Formula	Symmetry	System	Functional	Remark	Result	observed
monoclinic intermetallic La3Ag3Zn8	C2/m, #12	neutral zinc-on-lanthanum antisite (site 1 of 2), 28-atom cell, from the pure elements	MACE-MPA-0 (machine-learned potential)	-	formation enthalpy 1.95 eV	-
Ca3ScCoO6	R-3c	Mg substituting for Co, 1 in 4	r²SCAN	doubtful	ΔE_sub 2.03 eV	-
intermetallic Nb2Pt	-	thin film exposing the (101) face, about 12 Å thick, with Hf for the outermost Nb	GGA-PBEsol	-	DOS near EF (about ±0.2 eV) 1.081 states/eV per atom	-
monoclinic Y4AsP2	P21/m, #11	neutral arsenic-on-phosphorus antisite, 28-atom cell	r²SCAN	-	mean outward relaxation of the nearest neighbours around the defect 0.050 Å; max. displacement of host atoms 0.287 Å	-
tetragonal Sr5TeSe4	I4/mmm, #139	-	r²SCAN	-	cell volume per atom 32.4 Å³/atom	-
stannite-type Cu2HgGeS4	-	nickel on the mercury site, 1 in 4	r²SCAN+rVV10	-	ΔE_sub -0.16 eV	-
FeCoSn4	I422	(100) surface, 9.5 Å film	HSE	doubtful: it includes the strain energy of another functional's geometry	E_surf 0.82 J/m^2	-
orthorhombic intermetallic PtZn3	Pmmn, #59	palladium on the platinum site, 1 in 8	PET-OMat-S (machine-learned potential)	-	ΔE_sub 0.18 eV	-
CaPdO3	Cmcm	neutral Pd-on-Ca antisite, 30-atom cell, from the pure elements	SevenNet-0 (machine-learned potential)	doubtful	formation enthalpy 6.11 eV	-
monoclinic Ag2AuGaF6 (silver gold gallium fluoride)	C2/m, #12	-	HSE	-	cell volume per atom 15.0 Å³/atom	-
orthorhombic W4Mo3CrC8 (tungsten molybdenum chromium carbide)	Amm2, #38	-	HSE	-	DOS near EF (about ±0.4 eV) 0.143 states/eV per atom	-
triclinic intermetallic Ti2MoAl2	P-1, #2	-	GGA-PBEsol	-	calculated bandgap energy 0.00 eV	-
monoclinic Sc2Zr2O7 (scandium zirconium oxide)	C2/m, #12	(010) surface, 13.3 Å film	HSE	-	ionization potential (IP) 7.79 eV	-
Sc4Rh2PtGa	R-3m	neutral Ga vacancy, 32-atom cell, from the pure elements	SG4	doubtful: it includes the strain energy of another functional's geometry	formation enthalpy 1.55 eV	-
tetragonal HfZr4N5 (hafnium zirconium nitride)	I4/mmm, #139	niobium on the zirconium site (site 2 of 2), 12.5% Nb	LAK	-	DOS near EF (about ±0.4 eV) 0.335 states/eV per atom	-
orthorhombic intermetallic Ca2MgAu3Al4	C222, #21	tin on the aluminum site (site 3 of 3), 1 in 12	r²SCAN+D3(BJ)-ATM	-	DOS near EF (about ±0.4 eV) 0.465 states/eV per atom	-
hexagonal WO3 (tungsten(VI) oxide)	P6322, #182	-	GGA-PBEsol	-	cell volume per atom 11.9 Å³/atom	WO3 (P21/c): volume 13.22 Å³/atom (diffraction)
NbIr	P4/mmm	Mn substituting for Nb, 1 in 16	DFT-LDA	-	DOS near EF (about ±0.4 eV) 0.762 states/eV per atom	-
triclinic intermetallic CaAu10Cu2	P-1, #2	neutral copper-on-gold antisite (10-fold site), 26-atom cell, from the pure elements	GGA-PBEsol	-	formation enthalpy -0.22 eV	-
Ta7Ir6	R-3m	(10-11) surface, 13.4 Å film	GGA-PBEsol	-	E_surf 3.08 J/m^2	-
tetragonal YBiV2O8 (yttrium bismuth vanadium oxide)	I-4m2, #119	hydrogen on the oxygen site (site 2 of 2), 12.5% H	GGA-PBEsol	doubtful: differences from other cells or methods may come from unequal k-meshes, smearings or other settings	largest local spin magnetic moment μ_spin 0.598 μB	-
WSTe	F-43m	(001) surface, 5.1 Å film	HSE12s	doubtful	calculated minimum direct band gap 0.501 eV	-
rhombohedral CsBeBr3 (cesium beryllium bromide)	R3m, #160	chlorine on the bromine site, 1 in 27	DFT-LDA	doubtful: it includes the strain energy of another functional's geometry	ΔE_sub -0.41 eV	-
tetragonal Nb2Ni2GeSi	P4mm, #99	tantalum on the niobium site (next to 4 Ge, 4 Nb, 4 Ni and 1 Si), 1 in 8	vdW-DF-cx	-	DOS near EF (about ±0.4 eV) 0.701 states/eV per atom	-
Na2TiF6	P-31m	neutral Li interstitial, 27-atom cell, from the pure elements	SevenNet-l3i5 (machine-learned potential)	-	formation enthalpy -1.78 eV	-
tetragonal intermetallic MoPd2	I4/mmm, #139	-	GGA-PBEsol	-	DOS near EF (about ±0.4 eV) 0.733 states/eV per atom	-
PdNiCu2	R-3m	(11-20) surface, 6.5 Å film	r²SCAN	doubtful	work function Φ 4.49 eV	-
tetragonal intermetallic TiPd	P4/mmm, #123	cobalt on the palladium site, 1 in 16	r²SCAN	-	ΔE_sub 0.91 eV	-
monoclinic In4AlP2Sb3(010)	Cm, #8	6.5 Å film	HSE	-	electron affinity χ 4.37 eV	-
trigonal HfSn3S6Se2	P3m1, #156	neutral selenium-on-sulfur antisite (site 5 of 6), 36-atom cell	r²SCAN+D3(BJ)	-	mean outward relaxation of the nearest neighbours around the defect 0.043 Å; max. displacement of host atoms 0.050 Å	-
In7GaAs8	I-4m2	Al substituting for In (site 3 of 3), 1 in 14	SG4	-	ΔE_sub -0.45 eV	-
triclinic In6GaSb7 (indium gallium antimonide)	P1, #1	neutral antimony-on-indium antisite (site 6 of 6), 28-atom cell, from the pure elements	HSE	doubtful: it includes the strain energy of another functional's geometry	formation enthalpy 1.88 eV	-